Calculated properties

HSE predicts that ScY2LaP4 (space group Imma, No. 74) (biaxial ε∥ = -2.25%, (001) plane) has a computed band gap of 0.00 eV.
GGA-PBEsol gives CoV7 (space group Im-3m, No. 229) a density of states within about 0.2 eV of the Fermi level of 1.257 states/eV per atom.
TPSS predicts that PtSrBr6 (space group R-3, No. 148) has a computed band gap of 1.54 eV.
HSE predicts that Cs2GeCl5Br (space group I4mm, No. 107) (uniaxial [001] strain of -1.5%) (remark: doubtful) has a hole mass (harmonic mean over directions) of 1.687 m_e.
vdW-DF-C09 gives OsS2Cl12 (space group C2/m, No. 12) (in the OsS2Br12 lattice) a computed band gap of 0.00 eV.
N12 gives Rh7Si (space group Fm-3m, No. 225) a bulk modulus of 268 GPa.
mBJ gives Cd2ZnSSe2 (space group Cmc21) (+1.2% uniaxial strain along [100]) a hole mass (harmonic mean over directions) of 0.496 m_e.
MACE-MPA-0 (machine-learned potential) predicts that PtCoFe9Mn (space group I4/mmm, No. 139) (ordered, space group I4/mmm, 0% unlike pairs) has an energy relative to the P4mm order of 1.446 meV/atom.
DFT-LDA gives Sr3SnHf2O9 (space group P4/mmm) (at 1.5 GPa) a computed smallest direct gap of 3.229 eV.
r²SCAN gives Hf5Ru3 (space group P4/mmm) a formation energy of -0.60 eV per atom.
GGA-PBEsol predicts that TlAgNa2F6 (space group R3, No. 146) (biaxial ε∥ = -3%, (11-20) plane) has a computed band gap of 0.73 eV.
r²SCAN predicts that CuW5 (space group C2/m, No. 12) has a formation energy of 0.42 eV per atom.
GGA-PBEsol gives CuCsSe (space group P6_3/mmc, No. 194) a transverse speed of sound in a polycrystal of 2.015 km/s and an elastic Debye temperature of 221.2 K.
GGA-PBE gives Ni13Pr4B4 (space group Cmmm, No. 65) a lattice constant a of 12.20 Å, a lattice constant b of 12.26 Å and a lattice constant c of 3.967 Å.
GGA-PBEsol predicts that ZnAu5Na (space group I-4m2, No. 119) has a formation energy of -0.20 eV per atom.
SevenNet-l3i5+D3(BJ) (machine-learned potential) predicts that β-InSe (space group P6_3/mmc, No. 194) (biaxial ε∥ = +2%, (0001) plane) (remark: without LO-TO splitting) has a highest zone-center phonon frequency of 210 cm⁻¹. Experiment gives unstrained InSe (P63/mmc) a highest zone-centre phonon of 226.7 cm⁻¹ (single crystal, Raman).
N12 predicts that zircon-type LuPO4 has a volume of 11.3 Å³ per atom. In experiments on it, the volume is 11.44 Å³/atom (298 K, diffraction).
MACE-MPA-0 (machine-learned potential) gives CsNa2As (space group R3m) a formation energy of -0.35 eV per atom.
PET-MAD-S 1.6 (machine-learned potential) gives KrF2 (space group Fm-3m, No. 225) (remark: doubtful: it includes the strain energy of another functional's geometry) an energy relative to the P42/mnm structure of 768.6 meV/atom.
SevenNet-l3i5 (machine-learned potential) gives LuSbO4 (space group P2/c, No. 13) a lowest optical phonon at the zone centre (negative if imaginary) of 97.44 cm⁻¹.
HSE predicts that ZnAg2Gd (space group C2/c, No. 15) has a density of states within about 0.2 eV of the Fermi level of 0.364 states/eV per atom, a spin polarisation near the Fermi level of -1.84 % and a largest spin moment on one atom of 7.170 μB.
MS-PBEl predicts that ZnPt6Fe (space group P4/mmm, No. 123) (remark: doubtful: it includes the strain energy of another functional's geometry) has a formation energy of -0.33 eV per atom.
OFR2 predicts that Fe6Si (space group R-3m, No. 166) (at a pressure of 2.5 GPa) has a density of states within about 0.2 eV of the Fermi level of 0.824 states/eV per atom, a spin polarisation near the Fermi level of 14.70 % and a largest spin moment on one atom of 2.283 μB.
r²SCAN gives VTaNb2Ge2 (space group Immm, No. 71) (in the Zr2TaVGe2 lattice) a computed band gap of 0.00 eV.